A (001)-oriented film of TiAu2 (about 13 Å thick) was studied in DFT (PBEsol) (remark: doubtful: the cells may be in different spin or electronic states, so their differences needn't come from the stated change), where its DOS spin polarization near E_F equals -6.19 %.

A (11-20)-oriented surface of rhombohedral InNbSi2 [R3m, #160] (3.4 Å film) was studied in DFT-LDA (remark: doubtful: it includes the strain energy of another functional's geometry), where its γ_surf equals 1.18 J/m².

The (111) surface of fluorite-type CoSi2 [Fm-3m] (18.6 Å film) was studied in DFT (PBE), where its total density of states (TDOS) at E_F equals 0.504 states/eV per atom.

Within PET-OMat-S+D3(BJ) (machine-learned potential), a Ga_i (q = 0) center in hexagonal InGaSSe [P-6m2, #187] (32-atom cell, from the pure elements) is found to have a defect formation energy of 0.94 eV.

Within DFT (PBE), AgAu [P4/mmm] is found to have a density of states within about 0.4 eV of the Fermi energy of 0.254 states/eV per atom, an isotropic shear modulus μ (Hill approximation) of 25.99 GPa and a Hill Young's modulus E_H of 72.27 GPa.

A (11-20)-oriented surface of alpha-Ti (10.3 Å film) was studied in DFT-LDA, where its electron work function equals 3.22 eV. Measurements on Ti (P63/mmc) find a work function of 4.33 eV.

A P_Si center (site 2 of 3) in 6H-SiC (1 in 24) was studied in SevenNet-0 (machine-learned potential), where its substitution energy equals 0.95 eV.

A (10-11)-oriented film of LiNbO3 (about 9 Å thick, with S for the outermost O) was studied in DFT-LDA, where its CBM depth below vacuum equals 4.78 eV.

Within LDA+U, a Nb_W center (site 3 of 3) in tetragonal ordered W0.75Mo0.25O3 [P4mm, #99] (1 in 6) is found to have a theoretical gap between the highest occupied and lowest unoccupied levels of 0.000 eV.

Within revTPSS, a B_i (q = 0) center in hexagonal Pd3Ru [P63/mmc, #194] (24-atom cell, Ru-rich) (remark: doubtful: it includes the strain energy of another functional's geometry) is found to have a defect formation energy of -0.29 eV.

A Vac_La (q = 0) center in hexagonal LaIr3B2 [P6/mmm, #191] (36-atom cell, from the pure elements) was studied in r2SCAN meta-GGA, where its defect formation energy equals 3.03 eV.

Within PBE0, rhombohedral LuGaAl2O6 [R3, #146] is found to have a theoretical largest E_g near the Fermi energy of 6.912 eV and a theoretical gap between the highest occupied and lowest unoccupied levels of 6.912 eV.